As measured, undoped Si (Fd-3m) has a band gap of 1.11 eV (298 K). At the optB88-vdW level, neutral O_i in Si [C2/m] (54-atom cell) shows a calculated largest gap near EF of 0.688 eV and a calculated HOMO-LUMO energy gap ΔEHL of 0.688 eV.
Experimentally, HgTe (F-43m) has a band gap of 0 eV (a semimetal, at an unstated temperature). According to HSE06 hybrid DFT, HgTe [P3221] has a calculated largest gap near EF of 0.863 eV and a calculated HOMO-LUMO energy gap ΔEHL of 0.863 eV.